| Compound | Space group | Case | Functional | Remark | Result | experiment |
|---|---|---|---|---|---|---|
| Co3 Ge1 Ni1 Si3 | R3 | +2% biaxial (0001) strain at constant perpendicular cell length | GGA-PBE | - | density of states within about 0.2 eV of the Fermi energy 0.406 states/eV per atom | - |
| In6P2NAs3 | P31m | - | MACE-MPA-0 (machine-learned potential) | - | bulk modulus 62 GPa | - |
| KO3Br | R3m | - | GW (G0W0 from PBE) | - | theoretical Eg 5.97 eV | - |
| In2Ga2Se3Te | P3m1 | - | PBE+D3(BJ) | - | cell volume per atom 28.3 Å³/atom | - |
| CuGe2SnO5 | P3m1 | +0.5% biaxial strain in the (0001) plane | rev-vdW-DF2 | - | theoretical Eg 0.00 eV | - |
| Pd1 Ti2 Zn1 | P4/mmm | (001) biaxial strain, ε = +2% | GGA-PBEsol | - | unit cell dimension a 3.263 Å; cell length c 5.717 Å; ρ_calc 7.298 g/cc; average nearest-neighbor distance ⟨dNN⟩ 2.710 Å; distance from zinc to the closest atom in its first coordination shell 2.707 Å; longest Zn bond length in the first coordination shell 3.263 Å | - |
| AgGaSeTe | P3m1 | -2.4% uniaxial strain along [0001], other dimensions held | PET-OMat-S (machine-learned potential) | - | elastic strain energy 3.748 meV per atom; longitudinal stress in uniaxial tension (+) or compression (−) -2.219 GPa | - |
| Al4 As2 P1 Sb1 | Pm | (001) biaxial strain, ε = -3% | GFN1-xTB (tight binding) | - | cell volume per atom 21.4 Å³/atom | - |
| Al1 As2 Co2 Cu2 Ga1 | Pm | (100) biaxial strain, ε = +1.2% | optB88-vdW | - | density of states within about 0.2 eV of the Fermi energy 0.411 states/eV per atom | - |
| Pb2BiTaO6 | P4/mmm | - | BLYP | - | cell volume per atom 16.5 Å³/atom | - |
| anti-NiAs-type NbN | - | - | GGA-PBE | doubtful: it includes the strain energy of another functional's geometry | formation energy per atom -1.11 eV atom⁻¹ | NbN (phase not stated): formation enthalpy -246.86 kJ/mol (298 K) |
| vacancy-ordered double perovskite Cs₂TeCl₆ | - | - | PET-OMat-S (machine-learned potential) | - | longitudinal sound velocity vl (polycrystalline) 1.992 km/s; transverse sound velocity vt of the polycrystalline aggregate 1.255 km/s; Debye characteristic temperature from elastic data 125.1 K | - |
| Al2 Cu1 Pb1 S5 | P3m1 | - | DFT-LDA | - | density of states within about 0.2 eV of the Fermi energy 0.471 states/eV per atom | - |
| rock-salt SnTe | Fm-3m | - | GGA-PBE | - | bulk modulus 41 GPa | bulk modulus 37.8 GPa (isotropic average of measured elastic constants) |
| Hf2 Si8 Ti1 W1 | C222 | - | GGA-PBE | - | formation energy per atom -0.44 eV atom⁻¹ | - |
| Bi2 Fe2 Rb1 | I4/mmm | magnetic moments reversed on every other (110) plane | r2SCAN meta-GGA | - | density of states within about 0.4 eV of the Fermi energy 0.596 states/eV per atom; maximum spin magnetic moment on a single atom 2.685 Bohr magnetons | - |